Simulation summary

| Crystal | Symmetry | Case | Theory | Volume [Å³/atom] | expt. |
|---|---|---|---|---|---|
| Pt7Cr | I4/mmm, no. 139 | -3% [001] uniaxial strain | DFT (PBEsol) | 14.6 | - |
| In4NP2Sb | P3m1 | P3m1 order with 30% unlike pairs | r2SCAN meta-GGA | 25.1 | - |
| SnTeS4 | P-1, no. 2 | P-1-type order, 50% pairs of dissimilar atoms | r2SCAN+D3(BJ) | 24.0 | - |
| Li2ZnGeO4 | I-42m | - | r2SCAN meta-GGA | 10.6 | - |
| Mg2AgH5 | Cmcm | - | vdW-DF2 | 11.5 | - |
| AlCd3ScO6 | R3m, no. 160 | - | MACE-MPA-0 (machine-learned potential) | 13.8 | - |
| PdF2-type NiF2 | Pa-3 | spins parallel | r2SCAN+rVV10 | 9.9 | NiF2 (P42/mnm): volume 11.11 Å³/atom (diffraction) |
| WNbS3Se | R3m, no. 160 | - | rev-vdW-DF2 | 19.0 | - |
| SrLi2O2 | P-3m1, no. 164 | - | DFT-LDA | 11.5 | - |
| LaSi3 | Pm-3m, no. 221 | - | DFT-LDA | 18.8 | - |
| NbTa3Zr2N2 | P4mm, no. 99 | -1.6% isotropic strain within the (001) plane | r2SCAN+SOC | 15.1 | - |
| HfScIr2 | Fm-3m | - | OFR2 | 16.8 | - |